DFT results

At the PBEsol level, Sc₂TiPt₉ [P4/mmm] shows a density of states within about 0.4 eV of the Fermi level of 0.500 states/eV per atom.
According to PBEsol, rhombohedral lanthanum iron oxide has a density of states within about 0.4 eV of the Fermi level of 0.557 states/eV per atom, a spin polarisation near the Fermi level of -62.97 % and a largest spin moment on one atom of 2.592 μB. Experiment gives LaFeO3 (Pnma) an ordered moment of 4 μB (for Fe, 290 K, neutron powder diffraction).
At the r2SCAN+D3(BJ) level, a neutral S-on-Pt antisite (next to 3 S, 1 Se and 2 Te) in Pt2S2SeTe [Cm] (36-atom cell) shows a density of states within about 0.4 eV of the Fermi level of 0.195 states/eV per atom.
According to r2SCAN+rVV10, nickel incorporated on the iron sublattice in Ta₄FeP [P4/mcc] (1 out of 4) has a density of states within about 0.4 eV of the Fermi level of 0.706 states/eV per atom.